First-principles data

GGA-PBE run on TaVMoSi6 (space group P2), -1.2% biaxial strain in the (001) plane finished: cell volume per atom = 13.5 Å^3/atom
GGA-PBE run on cubic Ba3SnS4 (space group Pm-3m, cubic) finished: cell volume per atom = 31.4 Å^3/atom
r²SCAN run on rhombohedral Cd2SSe (space group R-3m, rhombohedral) finished: cell volume per atom = 21.7 Å^3/atom
LDA run on rocksalt TiN (space group Fm-3m, cubic) finished: cell volume per atom = 9.1 Å^3/atom; vs experiment: volume = 9.51 Å³/atom (diffraction)
GGA-PBEsol run on tetragonal SrCaTa2O6 (space group I-42m, tetragonal) finished: cell volume per atom = 12.6 Å^3/atom
PET-OMAD-S (machine-learned potential) run on Sc4YN5 (space group R-3m) finished: cell volume per atom = 11.8 Å^3/atom
GGA-PBE run on orthorhombic PtPd5Si3 (space group Amm2, orthorhombic), +0.75% [001] uniaxial strain finished: cell volume per atom = 14.5 Å^3/atom
GGA-PBEsol run on trigonal Cd2ZnSe3 (space group P3m1, trigonal) finished: cell volume per atom = 26.2 Å^3/atom
GGA-PBEsol run on CsRbCuInCl6 (space group F-43m) finished: cell volume per atom = 25.4 Å^3/atom
LDA run on monoclinic PdNiSi2 (space group P21/m, monoclinic) finished: cell volume per atom = 12.9 Å^3/atom
GGA-PBEsol run on trigonal HfMo2N3 (space group P-3m1, trigonal) finished: cell volume per atom = 10.4 Å^3/atom
EAM (force field) run on monoclinic CoAgCu2 (space group P2, monoclinic) finished: cell volume per atom = 13.3 Å^3/atom
PET-OMat-S (machine-learned potential) run on cubic Mo2Ir (space group Fm-3m, cubic) finished: cell volume per atom = 18.2 Å^3/atom
BLYP run on trigonal Cu2AlGaO4 (space group P-3m1, trigonal) finished: cell volume per atom = 11.2 Å^3/atom
MACE-MPA-0+D3(BJ) (machine-learned potential) run on monoclinic Pb3ZrTi2O9 (space group Pm, monoclinic), (001)-plane biaxial strain: +3.6% finished: cell volume per atom = 14.3 Å^3/atom
GGA-PBEsol run on Sc2V2PtCu (space group P4/mmm) finished: cell volume per atom = 16.0 Å^3/atom